First-principles data

Formula, Symmetry, Case, Method, Remark, Result, lab value
LiSn2Te3, P-3m1, -, r2SCAN+rVV10, -, formation energy -0.47 eV atom⁻¹, -
Magnéli phase V₇O₁₃, -, -, r2SCAN+U, -, atomic volume 10.1 A^3/atom, volume = 9.93 Å³/atom (diffraction)
hexagonal dysprosium silver silicide (DyAgSi), "P6̄2m, #189", -, DFT-r2SCAN, -, "spectral width of the hyperbolic region 0.00 eV; chroma in the L*a*b* color space 2; lightness L* 73.8; a* 0.00; CIE 1976 colour parameter b* -2; total solar absorptance of a smooth, flat surface 51 %", -
orthorhombic indium gallium nitride (InGa₂N₃), "Cmc2₁, #36", -, DFT-r2SCAN, -, bulk modulus K 176 GPa, -
monoclinic intermetallic Sr₂Rh₂Al, "C2/c, #15", -, DFT-r2SCAN, -, magnetic moment per atom 0.00 μ_B/atom, -
hexagonal hafnium zinc antimonide (Hf₅ZnSb₃), "P6₃/mcm, #193", (112̄2) slab, r2SCAN+rVV10, -, work function φ 4.03 eV, -
hexagonal potassium zinc arsenide (KZnAs), "P6₃/mmc, #194", -, r2SCAN+rVV10, -, bulk modulus K 38 GPa, -
orthorhombic potassium terbium copper selenide (KTb₂CuSe₄), "Cmcm, #63", -, DFT-r2SCAN, -, Raman scattering efficiency of the strongest peak above 50 cm⁻¹ 444.3 10⁻⁹ per cm and steradian; combined scattering efficiency of all Raman peaks above 50 cm⁻¹ (longitudinal optical phonons omitted) 2070.2 10⁻⁹ per cm and steradian; area of the most intense Raman band as a percentage of the total spectral area 21 %; ω_max(Γ) without LO-TO splitting 209 cm⁻¹, -
triclinic CaFeVP₄O₁₄, "P1, #1", -, r2SCAN+U, the magnetic order is undecided, magnetic moment per atom 0.14 μ_B/atom, -
Ta4MoC4, I4/m, -, r2SCAN+rVV10, -, current spin polarisation (positive for majority spin) 0.00 %; √⟨v_F²⟩ 5.47 10⁵ m/s; lowest plasma frequency ω_p along any direction 3.32 eV; ρλ 18.5 10⁻¹⁶ Ω m²; ρλ along the best axis 15.8 10⁻¹⁶ Ω m²; ρλ figure of merit along the least favorable axis 27.6 10⁻¹⁶ Ω m², -
CdAlSbS, Cc, -, "HSE06, on the structure from r2SCAN+rVV10", -, ion-clamped dielectric constant from the HSE06 hybrid functional 7.88, -
orthorhombic intermetallic Sc₃Mg₄Al, "Immm, #71", -, DFT-r2SCAN, -, shear modulus μ 33 GPa; E-modulus 82 GPa, -
orthorhombic Ba₃ScCO₃F₇(2 2 1) surface, "Cmcm, #63", -, r2SCAN+rVV10, -, surface energy 0.58 J/m2, -
Ta5Ge3, I4/mcm, -, DFT-r2SCAN, -, bulk modulus K 210 GPa, -
orthorhombic ZnK₂Si₂O₆(1 1 0) surface, "C222₁, #20", -, DFT-r2SCAN, -, surface energy 0.69 J/m2, -
NaS2, I-42d, -, Boltzmann equation in r2SCAN, -, "relative coherence contribution to the lattice thermal conductivity at 300 K (BTE, r2SCAN) 49.00 %; r2SCAN Boltzmann-transport lattice thermal conductivity anisotropy (highest/lowest direction) at 300 K 1.30; r2SCAN BTE phonon thermal conductivity κ_ph in the direction of poorest heat conduction at 300 K 0.53 W/m·K; average phonon broadening relative to mode frequency at 300 K from the BTE with the r2SCAN functional 7.00 %; directionally averaged lattice contribution to the thermal conductivity at 300 K (DFT, r2SCAN) 0.63 W/m·K", -
orthorhombic intermetallic YRuGa₂, "Pnma, #62", -, DFT-r2SCAN, -, atomic volume 18.5 A^3/atom, -
trigonal lead bismuth telluride (Pb₂Bi₂Te₅), "P3̄m1, #164", -, r2SCAN+rVV10, -, current spin polarisation (positive for majority spin) 0.00 %; √⟨v_F²⟩ 4.30 10⁵ m/s; lowest plasma frequency ω_p along any direction 0.52 eV; ρλ 262.9 10⁻¹⁶ Ω m²; ρλ along the best axis 198.1 10⁻¹⁶ Ω m²; ρλ figure of merit along the least favorable axis 759.8 10⁻¹⁶ Ω m², -
tetragonal copper aluminum ditelluride, "I4̄2d, #122", -, B3LYP, -, high-frequency dielectric constant 7.56; wavenumber of the lowest optical phonon at the Γ point 61 cm⁻¹; highest phonon frequency at Γ with the non-analytical term correction 324 cm⁻¹, -
B1 indium arsenide, -, -, DFT-r2SCAN, -, "r2SCAN pairing gap variation over the Fermi surface, with spin-orbit correction if any 55 %; London magnetic penetration depth of the defect-free crystal (r2SCAN plus any SOC correction) 42 nm; ξ_0 (clean limit, r2SCAN + any SOC correction) 60 nm; electron–phonon coupling constant times mean square phonon energy (r2SCAN, including any spin–orbit correction) 147 meV²; logarithmic moment ω_log of the Eliashberg spectral function at the r2SCAN level, after any spin-orbit correction 9.7 meV", -
cubic barium iridium oxide (Ba₅Ir₆O₁₈), "Im3̄, #204", -, "r2SCAN, from the optical spectrum", -, plasma frequency of the conduction electrons 0.65 eV, -
orthorhombic thallium scandium oxide (TlScO₂), "Pmmn, #59", -, r2SCAN+rVV10, -, theoretical density 7.23 g/cm^3; signed distance to the hull of all other phases (positive above) 39 meV atom⁻¹; E_coh per atom 5.73 eV atom⁻¹, -
hexagonal In₄Se₃S, "P6₃mc, #186", -, DFT-r2SCAN, -, magnetic moment per atom 0.00 μ_B/atom, -
Mn6Fe7, R-3m, "wavelength: 633, thickness: 10", DFT-r2SCAN, -, "CIE 1976 colour parameter b* 4; chroma in the L*a*b* color space 4; total solar absorptance of a smooth, flat surface 39 %; daylight transmittance at a film thickness of 10 nm 19 %; spectral width of the hyperbolic region 0.00 eV; reflectivity difference ΔR between polarisations at λ = 633 nm 5 points", -